DFT results

Crystal & Symmetry & System & Method & Remark & Calculated electronic band gap [eV] & expt. \\
\hline
InSeO3F & P21/m & - & DFT (PBEsol) & - & 2.82 & - \\
B2 ScIr & Pm-3m & - & DFT (r2SCAN) & - & 0.00 & - \\
monoclinic Mg$_2$NbPb & C2/m, No. 12 & - & OFR2 & - & 0.00 & - \\
tetragonal MgAs$_2$ & I4$_1$22, No. 98 & sheared by +5.4% between the [110] and [001] axes & DFT (PBEsol) & - & 0.69 & - \\
tetragonal TiVPd$_8$ & P4/m, No. 83 & - & HSEsol & - & 0.00 & - \\
trigonal BaYZn$_2$Ge$_2$ & P$\bar{3}$m1, No. 164 & - & hybrid DFT (HSE06) & - & 0.00 & - \\
Ag3PS4 & Pmn21 & +0.5% biaxial strain in the (100) plane & HISS & - & 2.78 & unstrained Ag3PS4 (Pmn21): band gap = 2.43 eV (powder, diffuse reflectance) \\
Mg3CdSe4 & R-3m & - & hybrid DFT (HSE06) & - & 1.92 & - \\
trigonal AlSCl & P3m1, No. 156 & uniaxially strained by +1.5% along [1$\bar{1}$00], zero transverse strain & HSE06+D3 & - & 4.89 & - \\
LuHg & Pm-3m & on the lattice of LiHg & DFT (PBEsol) & - & 0.00 & - \\
KIrS2 & R3m & - & r²SCAN+D3(BJ)-ATM & - & 1.50 & - \\
NaSrZnBi & F-43m & - & DFT-LDA & - & 0.24 & - \\
orthorhombic Sr$_2$CuO$_3$ & Immm, No. 71 & [001] axis strained uniaxially by +2% & HISS & - & 0.00 & unstrained Sr2CuO3 (single-chain cuprate, Immm): band gap = 1.5 eV \\
cubic CrRu & Pm$\bar{3}$m, No. 221 & - & DFT (r2SCAN) & - & 0.00 & - \\
cubic SiF$_4$ & I$\bar{4}$3m, No. 217 & pressure: 2 GPa & DD-r²SCANH & - & 15.21 & - \\
gamma-Mg$_2$GeO$_4$ & - & [001] axis strained uniaxially by -3% & GW (G0W0 from HSE06) & - & 6.77 & Mg2GeO4 (spinel, Fd-3m): optical gap = 5.1 eV (film, spectroscopic ellipsometry) \\
D022 TiAl3 & I4/mmm & - & rMS-RPBEl & - & 0.00 & TiAl3 (phase not stated): band gap = 0 eV (metallic, no gap) \\
trigonal TaTiVN$_3$ & P3, No. 143 & - & hybrid DFT (HSE06) & - & 0.00 & - \\
monoclinic CdHgZn$_2$S$_4$ & Cm, No. 8 & - & sX-LDA & - & 1.72 & - \\
tetragonal ordered Mg$_{0.6}$Hg$_{0.4}$Se & I$\bar{4}$m2, No. 119 & - & M05 & - & 2.79 & - \\
tetragonal Cu$_3$WAs$_2$ & P$\bar{4}$m2, No. 115 & at the lattice parameters of CrCu$_3$As$_2$ & hybrid DFT (HSE06) & - & 0.00 & - \\
2H-YCuO2 & P63/mmc & +1.6% biaxial strain in the (10-10) plane, other dimensions held & DFT (r2SCAN) & - & 2.85 & unstrained YCuO2 (phase not stated): optical gap = 3.5 eV \\
hexagonal InFeO$_3$ & P6$_3$/mmc, No. 194 & pressure: 12 GPa & WC & not the ground state & 0.00 & - \\
monoclinic Cs$_2$Cd$_2$SSe$_2$ & C2/m, No. 12 & under biaxial strain of -2% in the (100) plane & rSCAN & - & 1.80 & - \\
hexagonal Ti$_3$Mo$_3$Ge$_2$Si & P$\bar{6}$2m, No. 189 & - & hybrid DFT (HSE06) & - & 0.00 & - \\
BaYPd2Al4 & Amm2 & - & r²SCAN+SOC & - & 0.00 & - \\
TiMnTe4 & P-3m1 & at 1 GPa & rev-vdW-DF2 & - & 0.00 & - \\
tetragonal TiHg & P4/nmm, No. 129 & - & HISS & - & 0.00 & - \\
SrCa5P3At3 & Cm & at 6 GPa & WC & - & 1.27 & - \\
MnNa3H6 & R-3 & - & AK13 & - & 1.34 & - \\
FeB-type LaSi & Pnma, No. 62 & - & OFR2 & doubtful: the cell isn't fully relaxed & 0.00 & band gap = 0 eV (metallic, no gap) \\
ZrNbB4 & Pmmm & 1 + 1 superlattice & TM & - & 0.00 & - \\